Simulation summary

Formula & Symmetry & System & Theory & Remark & Result & measured \\
\hline
Bi$_{4}$Sb$_{4}$Se$_{3}$S$_{3}$Te$_{6}$ & Pm & - & PBE+D3(BJ) & - & volume per atom 29.0 Å³ per atom & - \\
HfWO4 & Pc & - & r2SCAN & - & length of lattice vector a 5.022 Å; cell length b 5.043 Å; unit-cell parameter c 5.290 Å; density ρ 10.80 g cm⁻³; mean nearest-neighbour distance 2.047 Å; conventional-cell β 102.0 deg & - \\
Sb$_{4}$S$_{3}$Se$_{3}$ & Pmn2$_{1}$ & 2D sheet, 1 monolayer & r²SCAN+D3(BJ) & - & formation energy -0.22 eV atom⁻¹ & - \\
lithium zinc antimonide & P6$_{3}$mc & (11$\bar{2}$0) face, 8.7 Å thick film & PBE & - & calculated minimum direct band gap 0.926 eV & - \\
MgZnGeO$_{4}$ & Imma & Cu dopant on a Zn site, 1 out of 4 & revPBE+D3(BJ) & doubtful: it includes the strain energy of another functional's geometry & substitutional energy 1.83 eV & - \\
Heusler Ni$_{2}$MnIn & - & (110) face, 6.4 Å thick film & PBEsol & doubtful: it includes the strain energy of another functional's geometry & E$_{surf}$ 1.91 J/m2 & - \\
Ti$_{3}$NbAl$_{2}$C$_{2}$ & P3m1 & - & PBE & - & N(E) within ~0.2 eV of E$_{F}$ 0.354 states/eV per atom & - \\
tantalum & - & (111)-oriented film, thickness ≈ 13 Å, Au substituted for the outermost Ta & LDA & - & vacuum work function 5.00 eV & - \\
In5P2AsSb2 & R3m & (11-20) surface, 8.7 Å film & r²SCAN+rVV10 & - & VBM depth below vacuum 5.09 eV & - \\
InGaP2 & R-3m & (11-20) surface, 5.7 Å film & PBE & - & mean nearest-neighbour distance 2.559 Å; height difference between the highest and lowest nuclei in the film 4.068 Å; shortest interatomic distance 2.480 Å & - \\
LaCu$_{2}$Si$_{2}$ & I4/mmm & - & r2SCAN & - & N(E) within ~0.4 eV of E$_{F}$ 0.262 states/eV per atom & - \\
MnGa & - & (110)-oriented film, approximately 9 Å thick, {100} in cubic notation, with platinum replacing the outermost gallium & WC & - & vacuum work function 4.89 eV & - \\
TiSeTe & P3m1 & 2D sheet, 3L & rev-vdW-DF2 & - & N(E) within ~0.2 eV of E$_{F}$ 0.385 states/eV per atom & - \\
Sr$_{2}$SnBiP$_{2}$ & P4mm & - & PBE & - & K$_{0}$ 41 GPa & - \\
LaLuB$_{12}$ & Fm$\bar{3}$m & - & optB86b-vdW & - & N(E) within ~0.4 eV of E$_{F}$ 0.137 states/eV per atom & - \\
Al2PAs & R3m & Ge substituting for As, under +1.2% of biaxial strain in the (0001) plane ({111} on the underlying cubic axes), 1 in 7 & LAK & - & calculated width of the largest electronic gap close to E$_{F}$ 1.861 eV; calculated gap between the highest occupied and lowest unoccupied levels 0.000 eV & - \\
copper & - & (110)-oriented film, thickness ≈ 9 Å, Pd substituted for the outermost Cu & r2SCAN & doubtful & N(E) within ~0.2 eV of E$_{F}$ 0.427 states/eV per atom & - \\
MgZn3Cl8 & P1 & Br substituting for Cl (site 4 of 8), 1 in 16 & vdW-DF-C09 & - & calculated width of the largest electronic gap close to E$_{F}$ 3.979 eV; calculated gap between the highest occupied and lowest unoccupied levels 3.979 eV & - \\
β-silicon nitride & - & (0001) face, 7.3 Å thick film & r2SCAN & - & VBM depth below vacuum 6.02 eV & - \\
Li$_{2}$CSe$_{3}$ & P6$_{3}$/mcm & B dopant on a C site, x_B = 25% & PBE & doubtful & N(E) within ~0.4 eV of E$_{F}$ 0.242 states/eV per atom & - \\
SrRuO3 & Cmcm & neutral O vacancy (4-fold site), 30-atom cell & LDA & - & maximum displacement of a host atom from its unrelaxed position 0.090 Å & - \\
B2 MgLi & Pm$\bar{3}$m & - & PBE & doubtful: it includes the strain energy of another functional's geometry & formation energy -0.07 eV atom⁻¹ & - \\
CdHgTe2 & P3m1 & (11-20) surface, 4.6 Å film & AM05 & - & E$_{surf}$ 0.19 J/m2 & - \\
Cs$_{2}$HgO$_{2}$ & I4/mmm & (110) face, 12.8 Å thick film & CHGNet 0.3.0+D3(BJ) (machine-learned potential) & - & E$_{surf}$ 0.23 J/m2 & - \\
LuOs3B2 & P6/mmm & Pt substituting for Os, 1 in 18 & r2SCAN & - & length of lattice vector a 5.507 Å; unit-cell parameter c 3.010 Å; average distance from the impurity site to the 4 nearest atoms 2.227 Å; relative change in volume per atom 0.310 % & - \\
BN & P-6m2 & sheet, 1 layer & LDA & - & electron affinity χ 1.57 eV & BN (cubic, F-43m): electron affinity -0.3 eV \\
W$_{2}$SSe$_{3}$ & Pmn2$_{1}$ & neutral W vacancy (next to 3 S and 3 Se), 24-atom host supercell, chemical potentials taken from the elemental phases & rev-vdW-DF2 & - & formation energy E$_{f}$ 4.91 eV & - \\
Si$_{2}$C$_{3}$ & C2/m & (001) face, 8.4 Å thick film & LDA & - & vacuum work function 5.45 eV & - \\
RbMgBO$_{3}$ & P6$_{3}$/mmc & - & HSE06@PBE & - & calculated width of the largest electronic gap close to E$_{F}$ 6.070 eV; calculated gap between the highest occupied and lowest unoccupied levels 6.070 eV & - \\
C1b MnAuSb & - & - & PBEsol & not the ground state & N(E) within ~0.4 eV of E$_{F}$ 0.496 states/eV per atom; spin polarisation near the Fermi level -38.95 %; highest spin magnetic moment among all atomic sites 4.099 μB & ordered moment 4.2 μB (for Mn) \\
GeSiN$_{2}$O & Cm & - & PBEsol+D3(BJ) & - & formation energy -1.25 eV atom⁻¹ & - \\
indium oxybromide & Pmmn & 2D sheet, 1 monolayer & HSE06@PBE & - & electron affinity χ 4.52 eV & - \\